DFT results

Formula & Space group & Case & experimental value & Method & Remark & Result \\
\hline
Be₂SbN₃ & Cmc2₁ & - & - & PBEsol & - & hole mass (harmonic mean over directions) 0.543 m_e \\
Co₂Cu₃Ni₃ & Pm & - & - & PBEsol & - & energy of formation 0.07 eV per atom \\
Ca₂CdSeO₆ & Fm3̄m & - & - & r2SCAN & - & mean electron mass 0.27 electron masses \\
Pb₃As₂O₈ & C2/m & - & Pb3As2O8 (phase not stated): density = 7.8 g/cm³ & r²SCAN+rVV10 & - & density 7.820 g/cm³; mean distance to the nearest neighbour 1.872 Å; lattice constant a 9.515 Å; lattice constant b 5.940 Å; lattice constant c 7.564 Å; β of the conventional cell 116.7 ° \\
RuZr2N & Immm & - & - & PBEsol & - & volume 15.7 Å³ per atom \\
WTiS₂Se₂ & P6̄m2 & ε_biax = +2.4% in the (0001) plane, all other strains zero & - & r²SCAN+D3(BJ) & doubtful: the average over energy may be far from the value at the Fermi level itself, and can even change the other way & density of states within about 0.2 eV of the Fermi level 0.499 states/eV per atom \\
Ti3Al & P63/mmc & - & formation enthalpy = -100 kJ/mol & r2SCAN & - & energy of formation -0.31 eV per atom \\
Ti3MoAl2 & Cmmm & +3% biaxial strain in the (100) plane, other dimensions held & - & PBEsol & - & density of states within about 0.4 eV of the Fermi level 0.666 states/eV per atom; energy relative to the unstrained cell 26.11 meV/atom; mean in-plane stress, positive in tension 8.711 GPa \\
Ba₂BiTaO₆ & C2/m & -3% [010] uniaxial strain & - & HSE06 & - & mean electron mass 0.49 electron masses \\
LiIrGe2O6 & R3 & - & - & MACE-MPA-0 (machine-learned potential) & without LO-TO splitting & top optical phonon 592 cm⁻¹ \\
ordered NaTaSe₁.₅S₀.₅ & P3m1 & - & - & PET-OMat-S (machine-learned potential) & - & elastic constant C44 35.55 GPa; Poisson's ratio (Hill average) 0.251; longitudinal speed of sound in a polycrystal 4.186 km/s; transverse speed of sound in a polycrystal 2.415 km/s; elastic Debye temperature 294.4 K \\
SrMg2Hg6 & Immm & +2.4% biaxial strain in the (001) plane & - & HSE06 & - & computed band gap 0.00 eV \\
Al₃In₃Sb₄As₂ & P3m1 & - & - & r2SCAN & - & volume 30.0 Å³ per atom \\
MnPd₄Pt & C2/m & under biaxial strain of +2% in the (001) plane & - & PBEsol & - & net moment 0.00 μB per atom \\
MnNiGe & P6₃/mmc & AFM ↑↓↑↓ & - & r2SCAN & doubtful & energy relative to the parallel start 100.4 meV per Mn atom \\
AgBC₄N₄ & P4̄3m & +1.6% [001] uniaxial strain & - & r2SCAN & - & energy relative to the unstrained cell -0.120 meV/atom; uniaxial stress, positive in tension 0.088 GPa \\